Simulation summary

Calculations on Cd7HgSe7Te [P3m1] with r2SCAN meta-GGA yield an a-axis lattice constant of 4.382 Å and a length of lattice vector c of 28.59 Å.
Calculations on Ni substituting for Zn in YSc2Zn [P4/mmm] (1 in 8) with r2SCAN meta-GGA yield an a-axis lattice constant of 3.332 Å, a length of lattice vector c of 8.509 Å, an avg. dopant–NN distance (8 neighbors) of 2.795 Å and a ΔV_atom/V_atom of -0.851 %.
Calculations on a Ni dopant on a Cu site in Hf4CuZn [P4/mmm] (sublattice concentration 1/4) with r2SCAN meta-GGA yield an a-axis lattice constant of 3.173 Å, a length of lattice vector c of 11.23 Å, an avg. dopant–NN distance (12 neighbors) of 2.925 Å and a ΔV_atom/V_atom of -0.595 %.
Calculations on filled skutterudite LaOs4As12 with r2SCAN meta-GGA yield an a-axis lattice constant of 8.578 Å. When it is measured, a = 8.544 Å.